formula	symmetry	theory	volume [Å³ per atom]	observed
Cu₆Au₅Sb	Immm	DFT (r2SCAN)	15.0	-
SrAuF₆	P-1	DFT (r2SCAN)	13.3	-
SrNiCuGa	R3m	DFT (r2SCAN)	20.0	-
Tl₆VBr₈	Fm-3m	r2SCAN+U+rVV10	37.0	-
In₄I₄Br	C2/m	r2SCAN+rVV10	38.6	-
TbOI	P4/nmm	r2SCAN+rVV10	23.6	-
BaPtAuAl₅	Imm2	DFT (r2SCAN)	20.1	-
La₅Ga₂Sb	I4/mcm	DFT (r2SCAN)	30.9	-
Rb₃SbCl₆	P2₁/c	r2SCAN+rVV10	33.2	-
Cu₃S₂	R32	DFT (r2SCAN)	15.1	-
CaCoP₂O₇	P2₁/c	r2SCAN+U	12.0	CaCoP2O7 (P-1): volume = 11.65 Å³/atom (diffraction)
Li₂Sm₂Ge₃	Cmcm	DFT (r2SCAN)	19.9	volume = 19.75 Å³/atom (200 K, diffraction)
Hf₂Ni₂Pd₂InAl	P-4m2	DFT (r2SCAN)	15.8	-
Sr₂PI	R-3m	r2SCAN+rVV10	34.1	-
Hf₂AsN	P6₃/mmc	DFT (r2SCAN)	15.2	-
Zr₅Fe₂Sb	I4/mcm	DFT (r2SCAN)	20.3	-
Ta₂Te₃Se	P-6m2	r2SCAN+rVV10	26.2	-
CaLaZnIn	F-43m	DFT (r2SCAN)	27.9	-
La4TiN5	I4	DFT (r2SCAN)	16.8	-
La2Cu5Ga3	Ibam	DFT (r2SCAN)	18.0	-
Ba₅Ga₃Al₂Sn	P-6m2	DFT (r2SCAN)	32.6	-
Ca₃PbTi₄O₁₂	Pm	DFT (r2SCAN)	11.5	-
HfTiNbSn	P4mm	DFT (r2SCAN)	19.5	-
CaY₂Mg₉	R-3m	DFT (r2SCAN)	26.2	-
CaLaOsO₆	P312	DFT (r2SCAN)	14.6	-
C7H8OS2	Pca21	r2SCAN+rVV10	9.9	-
Y4PNSe2	P2/m	DFT (r2SCAN)	21.2	-
K₄RaCl₆	Cmcm	r2SCAN+rVV10	31.4	-
VMnRuGa	P4mm	DFT (r2SCAN)	13.6	-
La₂IrGa₁₀	I4/mmm	DFT (r2SCAN)	19.5	-
Na₂CdOsO₆	P2₁/c	DFT (r2SCAN)	12.2	-
MgZr₆Te₂	P-62m	DFT (r2SCAN)	22.6	-